Formula & Space group & System & Method & Remark & Result & experiment \\
\hline
AgAuSn & I4mm & - & HSE06 & - & density of states N(E) averaged over approximately E_F ± 0.2 eV 0.252 states/eV per atom; mean carrier speed at the Fermi energy 11.59 10⁵ m/s & - \\
BiInSe2 & R-3m & - & PBEsol & - & cell volume per atom 27.4 Å³ per atom & - \\
InAl3As2Sb2 & R3m & +3% biaxial strain in the (0001) plane, other dimensions held & LDA & - & E(ε) − E(0) 20.66 meV/atom; average in-plane stress (tensile positive) 3.869 GPa & - \\
alpha-PbF₂ & - & - & PET-OMAD-S (machine-learned potential) & - & cell volume per atom 15.8 Å³ per atom & volume = 16.01 Å³/atom (diffraction) \\
CdAlPSe & R3m & - & HSE06 & - & calculated bandgap energy 2.36 eV & - \\
MgZn2O3 & I-4m2 & at 15 GPa & HSE06 & - & calculated smallest direct gap 3.450 eV & MgZn2O3 (alloy, P63mc): band gap = 3.99 eV (film, optical transmission) \\
ZrNbAlGa₃ & R3m & - & PET-MAD-S 1.6 (machine-learned potential) & - & transverse elastic wave velocity in the polycrystal 3.329 km s⁻¹; Debye temperature derived from elastic moduli 435.4 K & - \\
cubic InP & F-43m & - & r2SCAN+SOC & - & calculated bandgap energy 1.00 eV & band gap = 1.29 eV (298 K) \\
AgLiAl2Se4 & I-4 & - & SOGGA & - & CBM effective mass 0.18 m_0 & - \\
Cs3Li3Bi2 & R-3m & - & HSE06 & - & formation energy from the elements -0.50 eV per atom & - \\
K₄SiCN₄ & C2/m & - & PBEsol & doubtful: the cell and its end members may not have kept one structure & energy of mixing ΔE_mix (reference states: K₂CN₂ and K₂SiN₂, both in space group C2/m) 25.40 meV/atom & - \\
PbGe₃Si₆ & Imm2 & - & HSE06 & - & formation energy from the elements 0.12 eV per atom & - \\